When cubic Cs2NaGaH6 (space group Fm-3m) is calculated with PBEsol, the mass per unit volume is 4.00 g/cm^3.
We ran an optimally tuned hybrid with spin-orbit coupling on cubic Ba2CaWO6 and found that its calculated bandgap energy is 4.85 eV. When Ba2CaWO6 (I4/m) is measured, the band gap is 3.6 eV (powder, diffuse reflectance).
We ran PBE on antiperovskite Li3OCl and found that its volume per atom is 11.7 Å³ per atom.
We ran PBE on orthorhombic RbAgO2 (space group Cmcm) and found that its mass per unit volume is 4.14 g/cm^3 and its cohesive energy per atom is 3.07 eV per atom.
We ran HSE06 with spin-orbit coupling on trigonal K2SnBr6 (space group P-31m) and found that its calculated bandgap energy is 2.77 eV.
When LiTl9Mn3F24 (space group P4/mmm) is calculated with r2SCAN+U (remark: the magnetic order is undecided), the magnetization M is 0.08 μB/atom.
We ran r2SCAN+U on monoclinic Ac2AlTiO6 (space group C2/m) and found that its magnetization M is 0.10 μB/atom.
We ran r²SCAN on cubic SrIrAs (space group P213) and found that its mass per unit volume is 8.42 g/cm^3, its energy relative to the most stable decomposition products is -36 meV/atom, its cohesive energy per atom is 4.83 eV per atom and its electronic density of states at the Fermi level N(E_F) is 0.21 per eV per atom.
We ran HSE06 on orthorhombic LaHg2F7 (space group Immm) and found that its calculated bandgap energy is 3.30 eV.
We ran r²SCAN on cubic LiPdB (space group F-43m) and found that its mass per unit volume is 6.09 g/cm^3, its energy relative to the most stable decomposition products is 386 meV/atom, its cohesive energy per atom is 3.96 eV per atom and its electronic density of states at the Fermi level N(E_F) is 0.32 per eV per atom.
We ran PBE on hexagonal CaZnSi (space group P63/mmc) and found that its magnetization M is 0.00 μB/atom.
When cubic GdRu3C (space group Pm-3m) is calculated with r²SCAN, the largest atomic magnetic moment is 7.02 μ_B, the magnetic polarization J is 1.14 T, the absolute spin polarisation at the Fermi level is 6 % and the lowest energy among non-FM spin configurations, referenced to FM is 1 meV per magnetic atom.
When rhombohedral KBe2(BO3)F2 (space group R32) is calculated with HSE06, the calculated bandgap energy is 8.13 eV. In experiments on KBe2(BO3)F2 (R32), the optical gap is 8.45 eV (UV absorption edge).
We ran rev-vdW-DF2 on rhombohedral InSbSe3 (space group R3m) and found that its enthalpy of formation is -0.34 eV per atom.
When monoclinic As2Te12Cl4 (space group C2) is calculated with r2SCAN+D4, the volume per atom is 34.6 Å³ per atom.
When orthorhombic VW2CP (space group Cmcm) is calculated with r²SCAN, the largest atomic magnetic moment is 0.45 μ_B, the magnetic polarization J is 0.00 T, the absolute spin polarisation at the Fermi level is 0.0 % and the lowest energy among non-FM spin configurations, referenced to FM is -2 meV per magnetic atom.